At the SCAN level, HfIr3 (space group Pm-3m) shows a volume of 14.9 Å³/atom. Experiment gives it a volume of 15.23 Å³/atom (diffraction).